{"formula": "AlBN2", "sg": "P3m1", "case": "-3% biaxial strain in the (0001) plane, other dimensions held", "xc": "PBEsol", "calculated E_gap [eV]": 3.3}
{"formula": "InGaAlAs3", "sg": "#156", "case": "shear strain of +5.4% between the [0001] and [11-20] directions", "xc": "PBEsol", "remark": "doubtful: the gap is so narrow that the bands may be crossed or inverted", "calculated E_gap [eV]": 0.1}
{"formula": "TaNbMo2O11", "sg": "#160", "xc": "HSE06", "calculated E_gap [eV]": 3.7}
{"formula": "ordered Sn0.0625Ge0.1875Si0.75", "sg": "#8", "case": "under biaxial strain of +1.6% in the (100) plane", "xc": "HSE06@PBE", "remark": "doubtful: the step to a band edge, which was taken from another method's bands, may not hold here", "calculated E_gap [eV]": 0.8}
{"formula": "Nb6AsP5", "sg": "#5", "case": "+2% strain applied along the [100] axis", "xc": "PBE", "calculated E_gap [eV]": 0.0}
{"formula": "PbSrTa2O6", "sg": "P4/mmm", "case": "on the lattice of BaSrTa2O6", "xc": "PBE", "calculated E_gap [eV]": 0.0}
{"formula": "ScLuF6", "sg": "P2/m", "xc": "PBE0", "calculated E_gap [eV]": 8.7}
{"formula": "TaMn2 Laves phase", "case": "under biaxial strain of -2% in the (10-10) plane", "xc": "PBEsol", "calculated E_gap [eV]": 0.0}
{"formula": "fluorite-type strontium dichloride", "sg": "#225", "case": "under biaxial strain of -1% in the (001) plane", "experimental value": "unstrained SrCl2 (Fm-3m): band gap = 7.5 eV (Cl K and L2)", "xc": "PBEsol", "calculated E_gap [eV]": 5.3}
{"formula": "Si2GeO6", "sg": "#5", "case": "+1% strain applied along the [010] axis", "xc": "GW (G₀W₀@PBE)", "calculated E_gap [eV]": 7.7}
{"formula": "clinopyroxene calcium magnesium disilicate", "case": "-1.5% strain applied along the [010] axis", "xc": "PBE0@PBE", "calculated E_gap [eV]": 7.6}
{"formula": "manganese monotelluride", "sg": "#225", "experimental value": "MnTe (P63/mmc): band gap = 1.27 eV", "xc": "revTPSS", "remark": "not the ground state", "calculated E_gap [eV]": 0.0}
{"formula": "Sb2SeTe2", "case": "free-standing 2D crystal, under an in-plane biaxial strain of +3.6%", "xc": "HSE06@PBE", "calculated E_gap [eV]": 0.9}
{"formula": "InPbTe", "sg": "#166", "xc": "LDA", "calculated E_gap [eV]": 0.0}
{"formula": "Li2TaNbO6", "sg": "R3", "case": "at 3 GPa", "xc": "HSE06@PBE", "calculated E_gap [eV]": 5.5}
{"formula": "YAlGa2N4", "sg": "I-4", "case": "+1.6% uniaxial strain along [001], other dimensions held", "xc": "PBEsol", "calculated E_gap [eV]": 1.9}
{"formula": "MoSe2", "case": "sheet", "xc": "r2SCAN", "calculated E_gap [eV]": 1.5}
{"formula": "ordered In1.5Ga0.5O3", "sg": "#146", "case": "-1.2% strain applied along the [0001] axis", "xc": "HSE06@PBE", "calculated E_gap [eV]": 2.7}
{"formula": "rubidium bromide", "sg": "#221", "case": "shear strain of +2.25% between the [001] and [110] directions", "experimental value": "unstrained RbBr (rocksalt, Fm-3m): band gap = 7.4 eV", "xc": "GW (G₀W₀@PBE)", "calculated E_gap [eV]": 6.9}
{"formula": "Pb2Sc2Te5", "sg": "Cm", "xc": "PBE", "remark": "doubtful", "calculated E_gap [eV]": 0.7}
{"formula": "Pb3Ge2Se5", "sg": "#166", "case": "0.5 GPa", "experimental value": "Pb0.6Ge0.4Se (alloy, Fm-3m) at ambient pressure: band gap = 0.4 eV (295 K, optical absorption edge)", "xc": "PBE", "calculated E_gap [eV]": 0.0}
{"formula": "HgO", "sg": "P63mc", "experimental value": "HgO (montroydite, Pnma): band gap = 1.9 eV", "xc": "B3LYP", "remark": "doubtful: the k-mesh, or the interpolation on it, may be too coarse", "calculated E_gap [eV]": 0.5}
{"formula": "ordered Hf0.5Zr0.5O2", "sg": "#166", "xc": "HSE06@PBE", "calculated E_gap [eV]": 5.5}
{"formula": "NbAs2", "sg": "C2/m", "case": "started as C2/m", "experimental value": "band gap = 0 eV (a metal, no gap)", "xc": "SCAN", "calculated E_gap [eV]": 0.0}